First-principles data

Task: estimate the r2SCAN+rVV10 result for CuMoS2 (F-43m).
Answer: volume per atom 15.2 Å3/atom

Q: What does r2SCAN meta-GGA give for RhTa (P4/mmm, tetragonal)?
A: The volume per atom is 15.6 Å3/atom.

Task: estimate the r2SCAN meta-GGA result for InNiCr₂ (P2₁/m, monoclinic).
Answer: volume per atom 14.7 Å3/atom

Task: estimate the r2SCAN meta-GGA result for Ir₂Sc₂B (C2/c, monoclinic).
Answer: volume per atom 16.2 Å3/atom

Q: What does r2SCAN meta-GGA give for SnBiBa₃O₄ (Aem2, orthorhombic)?
A: The volume per atom is 21.7 Å3/atom.

Q: What does r2SCAN+U give for CdCuO₂ (Cmme, orthorhombic)?
A: The volume per atom is 11.8 Å3/atom.

Q: What does r2SCAN+rVV10 give for MoAl₂GaTe₆ (Pnma, orthorhombic)?
A: The volume per atom is 28.4 Å3/atom.

Task: estimate the r2SCAN+rVV10 result for AlCd₄PTe₄ (P3, trigonal).
Answer: volume per atom 31.4 Å3/atom

Q: What does r2SCAN meta-GGA give for Al₃CuMn₂ (P-3m1, trigonal) (spin polarization neglected)?
A: The volume per atom is 12.2 Å3/atom.

Task: estimate the r2SCAN+rVV10 result for AuSbF₂ (I4/mcm, tetragonal).
Answer: volume per atom 22.1 Å3/atom

Q: What does r2SCAN meta-GGA give for Y2Cr3S12 (P-1)?
A: The volume per atom is 20.7 Å3/atom.

Task: estimate the r2SCAN meta-GGA result for CuNi₂Li₆N₃ (R-3, rhombohedral).
Answer: volume per atom 10.6 Å3/atom

Task: estimate the HSE06 hybrid DFT result for MnCs₂S₂ (Ibam, orthorhombic).
Answer: volume per atom 33.5 Å3/atom
Experiment gives MnCs2S2 (Ibam) a volume of 33.54 Å³/atom (diffraction).

Task: estimate the r2SCAN meta-GGA result for HfZnF₆ (R-3, rhombohedral) (spin polarization neglected).
Answer: volume per atom 14.5 Å3/atom

Task: estimate the r2SCAN meta-GGA result for NbLa₂O₄ (I-4m2, tetragonal).
Answer: volume per atom 16.8 Å3/atom

Q: What does GGA-PBEsol give for Co8AlSi4 (R-3m)?
A: The volume per atom is 10.5 Å3/atom.

Q: What does r2SCAN meta-GGA give for Sr₂TeO₅ (C2/m, monoclinic) (spin polarization neglected)?
A: The volume per atom is 13.8 Å3/atom.

Q: What does r2SCAN meta-GGA give for Os₃ZrB₂ (P6/mmm, hexagonal)?
A: The volume per atom is 12.9 Å3/atom.

Task: estimate the r2SCAN+U result for Rh₂CuO₄ (Pnma, orthorhombic).
Answer: volume per atom 10.7 Å3/atom
Experimentally, Rh2CuO4 (I41/amd) has a volume of 10.76 Å³/atom (295 K, diffraction).

Task: estimate the r2SCAN meta-GGA result for Cu2WO6 (P-1).
Answer: volume per atom 13.0 Å3/atom

Task: estimate the r2SCAN meta-GGA result for V₉Co₃Ni₄B₁₈N₁₈Cl₃₂ (P3m1, trigonal).
Answer: volume per atom 17.5 Å3/atom

Task: estimate the r2SCAN meta-GGA result for TaZr₄B₂ (Cmc2₁, orthorhombic).
Answer: volume per atom 16.9 Å3/atom

Q: What does r2SCAN+U+rVV10 give for Bi2Ni2O5 (P21/c)?
A: The volume per atom is 13.3 Å3/atom.

Q: What does r2SCAN meta-GGA give for CaIn₂O₄ (calcium indate) (Cmcm, orthorhombic)?
A: The volume per atom is 12.6 Å3/atom.

Q: What does r2SCAN meta-GGA give for VCoSi (Pnma)?
A: The volume per atom is 11.9 Å3/atom.
Experiment gives it a volume of 12.23 Å³/atom (293 K, diffraction).

Task: estimate the r2SCAN meta-GGA result for Sc₅YN₆ (C2/m, monoclinic).
Answer: volume per atom 11.9 Å3/atom

Task: estimate the r2SCAN meta-GGA result for SrTaO₇S (R-3m, rhombohedral).
Answer: volume per atom 13.0 Å3/atom

Q: What does r2SCAN+rVV10 give for B5AsN4 (P1)?
A: The volume per atom is 9.8 Å3/atom.

Task: estimate the r2SCAN meta-GGA result for Mn₂CaGeN₄ (P2₁/c, monoclinic).
Answer: volume per atom 11.3 Å3/atom

Q: What does GGA-PBEsol give for VTi₃B₄ (Pm, monoclinic)?
A: The volume per atom is 10.0 Å3/atom.

Q: What does r2SCAN meta-GGA give for Al4Ge3 (Amm2)?
A: The volume per atom is 19.4 Å3/atom.

Task: estimate the SCAN result for RhBiO₃ (Cmcm, orthorhombic).
Answer: volume per atom 12.2 Å3/atom